Within PET-MAD-S 1.6 (machine-learned potential), La2AgIn3 (space group P3m1) (at 1.5 GPa) (remark: without LO-TO splitting) is found to have a top optical phonon of 166 cm-1. Within DFT (PBEsol), LaPdSi (space group P-6m2) (+2.4% uniaxial strain along [1-100], other dimensions held) (remark: without LO-TO splitting) is found to have a top optical phonon of 289 cm-1. Within MACE-MPA-0 (machine-learned potential), AgCu₂SbTe₄ (space group I4̄2m) (-1.5% equibiaxial strain in (110)) (remark: without LO-TO splitting) is found to have a top optical phonon of 162 cm-1. CdN₂ (space group P6/mmm) was studied in DFT (PBEsol) (remark: without LO-TO splitting), where its top optical phonon equals 2265 cm-1. In experiments on unstrained BAs (zinc blende, F-43m), the highest zone-centre phonon is 698 cm⁻¹ (single crystal, 294 K, Raman spectroscopy). Within DFT (PBEsol), zinc-blende boron arsenide (uniaxial ε_[110] = +1.6%, ε⊥ = 0) (remark: without LO-TO splitting) is found to have a top optical phonon of 687 cm-1. FeIr7 (space group Fm-3m) (at 20 GPa) was studied in DFT (r2SCAN) (remark: not the ground state; without LO-TO splitting), where its top optical phonon equals 242 cm-1. In₂Al₄P₃Sb₃ (space group P3m1) (-1% equibiaxial strain in (112̄0)) was studied in DFT (r2SCAN) (remark: without LO-TO splitting), where its top optical phonon equals 451 cm-1. Ag₂TeI₄ (space group I4/m) (biaxially strained by +1.6% in the (100) plane, cell otherwise fixed) was studied in DFT (r2SCAN) (remark: without LO-TO splitting), where its top optical phonon equals 131 cm-1. Ba₄Hf₃O₁₀ (space group I4/mmm) was studied in DFT (r2SCAN) (remark: without LO-TO splitting), where its top optical phonon equals 709 cm-1. Within PET-OMAD-S (machine-learned potential), dihafnium sulfide (Hf₂S) (space group P6₃/mmc) (remark: without LO-TO splitting) is found to have a top optical phonon of 319 cm-1. In the lab, Co2MnGa (Fm-3m) shows a highest zone-centre phonon of 260 cm⁻¹ (film, room-temperature infrared reflectance and transmittance). full-Heusler Co₂MnGa was studied in PET-OMat-S (machine-learned potential) (remark: without LO-TO splitting), where its top optical phonon equals 259 cm-1. TiV₂Ir (space group P4₂/mmc) was studied in PET-OMat-S (machine-learned potential) (remark: without LO-TO splitting), where its top optical phonon equals 369 cm-1. Hg₇S₂Te₅ (space group R3m) was studied in DFT (PBEsol) (remark: without LO-TO splitting), where its top optical phonon equals 246 cm-1. Within hybrid DFT (HSE06), BaLaZn₃In (space group P3m1) (remark: without LO-TO splitting) is found to have a top optical phonon of 164 cm-1. Within PET-OMat-S (machine-learned potential), rhombohedral lanthanum chromite (remark: not the ground state; without LO-TO splitting) is found to have a top optical phonon of 684 cm-1. Within DFT (PBEsol), ordered Hf₀.₅Zr₀.₅O₂ (space group Pmmn) (sheared by +1.5% between the [010] and [100] axes) (remark: without LO-TO splitting) is found to have a top optical phonon of 657 cm-1. Within DFT (r2SCAN), MgMn2NAs (space group Cmcm) (remark: doubtful: a missing or small moment may come from starting with too little spin, or none; without LO-TO splitting) is found to have a top optical phonon of 866 cm-1. K2LiAlH6 (space group Fm-3m) (-0.8% biaxial strain in the (001) plane) was studied in DFT (r2SCAN) (remark: without LO-TO splitting), where its top optical phonon equals 1526 cm-1. AuAgBi4 (space group P4/mmm) was studied in PET-OMAD-S (machine-learned potential) (remark: without LO-TO splitting), where its top optical phonon equals 110 cm-1. Within DFT (r2SCAN), ordered Sc₀.₂₅In₀.₇₅N (space group P4̄3m) (remark: without LO-TO splitting) is found to have a top optical phonon of 618 cm-1. AuGeAs₂ (space group C2/m) (+1.5% equibiaxial strain in (010)) was studied in hybrid DFT (HSE06) (remark: without LO-TO splitting), where its top optical phonon equals 267 cm-1. Within rev-vdW-DF2, ZrAuAl (space group P-6m2) (remark: without LO-TO splitting) is found to have a top optical phonon of 329 cm-1. Within hybrid DFT (HSE06), chalcopyrite copper gallium telluride (space group I4̄2d) (uniaxial ε_[001] = +1.5%, ε⊥ = 0) (remark: without LO-TO splitting) is found to have a top optical phonon of 205 cm-1. RbBC (space group P63/mmc) was studied in DFT (PBEsol) (remark: without LO-TO splitting), where its top optical phonon equals 788 cm-1. Ca₂Au₂PSb (space group P3m1) was studied in WC (remark: without LO-TO splitting), where its top optical phonon equals 228 cm-1. Within PET-OMat-S (machine-learned potential), ordered Cd₀.₅Hg₀.₅S (space group R3m) (pressure: 6 GPa) (remark: without LO-TO splitting) is found to have a top optical phonon of 321 cm-1. Within PET-OMAD-S (machine-learned potential), SrPtCu (space group P-6m2) (remark: without LO-TO splitting) is found to have a top optical phonon of 223 cm-1. carbon ditelluride (CTe₂) (space group Pa3̄) (pressure: 3 GPa) was studied in r²SCAN+D3(BJ) (remark: without LO-TO splitting), where its top optical phonon equals 1109 cm-1. TiRh2NiB (space group P4/mmm) was studied in DFT (PBEsol) (remark: without LO-TO splitting), where its top optical phonon equals 660 cm-1. Within DFT (PBEsol), ZnGePAs (space group R3m) (at 2 GPa) (remark: without LO-TO splitting) is found to have a top optical phonon of 378 cm-1. Within MACE-MPA-0 (machine-learned potential), K3SeO4H (space group P-43m) (remark: without LO-TO splitting) is found to have a top optical phonon of 747 cm-1. ordered K₀.₇₅Rb₀.₂₅F (space group Cmmm) was studied in DFT (PBEsol) (remark: without LO-TO splitting), where its top optical phonon equals 263 cm-1.